According to r2SCAN meta-GGA, the Ta-V-Cr compound TaV$_5$Cr$_2$ (I4/mmm) has a formation energy of 0.1 eV atom⁻¹.

At the HSE06 hybrid DFT level, Zn substituting for Cu in Ba2ThCu2S5 (C2/m) (1 in 6) shows a calculated widest band gap in the vicinity of the Fermi level of 1.602 eV and a calculated energy gap between occupied and unoccupied states of 0.000 eV. Experimentally, undoped Ba2ThCu2S5 (C2/m) has a band gap of 1.86 eV (single crystal, single-crystal optical measurement).

According to r2SCAN+rVV10, MoVPt2Se8 (P2) (remark: doubtful) has a reflectance (589 nm) of 42.44 %, an index of refraction at 589 nm of 3.776, a k (589 nm) of 1.852, an index of refraction at 193 nm of 1.607 and a k (193 nm) of 1.564.

At the HSE06 hybrid DFT level, the (010) facet of Sr$_3$SSe$_2$ (Immm) (12.3 Å film) shows a calculated minimum direct band gap of 3.247 eV.

According to DFT (PBEsol), neutral O at an interstitial site (O$_{i}$) in Ca$_2$Ir$_3$PdGe$_4$ (calcium iridium palladium germanide) (P$\bar{4}$m2) (30-atom cell, from the pure elements) has an E$_{form}$ of -1.9 eV.

According to PBEsol+DMFT, a C-for-B substitution (CB) in YNi$_3$AuB (yttrium nickel gold boride) (P$\bar{3}$1m) (1 in 6) has a largest paramagnetic-state d-shell local moment at long times of 0.058 μB and a maximum instantaneous local moment of a d shell of 1.030 μB.

At the DFT (PBEsol) level, a Pb-for-Al substitution (PbAl) (12-fold site) in Ti-Co-Al compound Ti$_2$Co$_3$Al$_3$ (P4mm) (1 in 12) shows a density of states N(E) averaged over approximately E$_F$ ± 0.4 eV of 0.651 states/eV per atom.

At the optB88-vdW level, Au substituting for Rh (site 2 of 3) in Sr2Rh4InAs3 (C222) (1 in 12) (remark: doubtful: it includes the strain energy of another functional's geometry) shows an energy of substitution of 0.8 eV.

At the r2SCAN meta-GGA level, RbNa2Au3BiSb (R3m) (remark: doubtful) shows an electron effective mass m* of 0.13 m0.

According to r2SCAN+D3(BJ), a Hf-for-Ta substitution (HfTa) (site 1 of 2) in 6R-tantalum disulphide (1 in 8) has an energy of substitution of -1.5 eV.

According to HSE06+D3(BJ), S substituting for Se (site 8 of 8) in In5Ga3Se8 (Pm) (6.25% S) (remark: doubtful: differences from other cells or methods may come from unequal k-meshes, smearings or other settings) has a calculated widest band gap in the vicinity of the Fermi level of 1.242 eV and a calculated energy gap between occupied and unoccupied states of 1.242 eV.

At the DFT (PBEsol) level, the (100) facet of Hf-Zn-Ga compound Hf$_3$ZnGa$_3$ (C2/m) (9.5 Å film) shows an E$_{surf}$ of 1.9 J/m².

At the r2SCAN meta-GGA level, Ca2BiTaO6 (R-3) shows an a-axis length of 5.866 Å and a unit cell dimension c of 14.16 Å.

According to r2SCAN meta-GGA, ordered Al₀.₂₅In₀.₂₅Ga₀.₅P₀.₇₅Sb₀.₂₅ (#6) has an atomic volume of 24 A^3/atom.

According to SevenNet-0 (machine-learned potential), TiNb2C (P63/mmc) has a stiffness matrix element C44 of 23.82 GPa, a VRH Poisson's ratio of 0.393, a polycrystalline longitudinal elastic wave velocity v$_l$ of 5.805 km s⁻¹, a polycrystalline transverse sound velocity of 2.440 km s⁻¹ and a Debye temperature (elastic) of 332.9 K.

At the r2SCAN meta-GGA level, an Al-for-Ge substitution (AlGe) in MnCo$_2$Ge (manganese cobalt germanide) (Fm$\bar{3}$m) (1 in 8) shows an a-axis length of 5.682 Å, a ⟨d⟩ from the doped site to its 8 NNs of 2.473 Å and a relative change in volume per atom of -0.168 %.

According to DFT (PBEsol), the Zr-Pt-Pd compound ZrPtPd$_4$ (F$\bar{4}$3m) has a formation energy of -0.4 eV atom⁻¹.

According to HSE06 hybrid DFT, Si substituting for Ge (8-fold site) in Ca5Ge3 (I4/mcm) (1 in 12) has an energy of substitution of 0.5 eV.

According to HSE06 hybrid DFT, a Si-for-Ge substitution (SiGe) in Zr$_5$Ge$_3$ (zirconium germanide) (P6$_3$/mcm) (1 in 12) has a density of states N(E) averaged over approximately E$_F$ ± 0.4 eV of 0.384 states/eV per atom.

At the r2SCAN meta-GGA level, the (100) facet of Co-Ni compound CoNi$_2$ (C2/c) (8.0 Å film) shows an avg. NN distance r$_{NN}$ of 2.409 Å, a distance between the top and bottom atomic planes of the slab of 6.022 Å and a minimum atomic pair distance r$_{min}$ of 2.407 Å.

According to r2SCAN meta-GGA, a neutral Ag vacancy (site 3 of 4) in Ag4CuIn3 (P3m1) (32-atom cell) (remark: doubtful: the cells may differ in a second way, such as a distortion that only some of them made, so their differences needn't come from the stated change) has a displacement d$_{max}$ of the most displaced host atom of 0.376 Å.

At the AM05 level, a film with its surfaces parallel to the (110) planes of Pd-Au-Cu compound Pd$_4$AuCu (about 12 Å thick) shows a calculated band gap E$_g$ of 0.0 eV.

According to r2SCAN-L, the La-Au-Ga compound La$_3$AuGa$_2$ (P4/mmm) has a calculated band gap E$_g$ of 0.0 eV.

According to r2SCAN meta-GGA, the (110) facet of Cs$_2$ScAgF$_6$ (cesium scandium silver fluoride) (Fm$\bar{3}$m) (9.5 Å film) has an EA of 3.1 eV.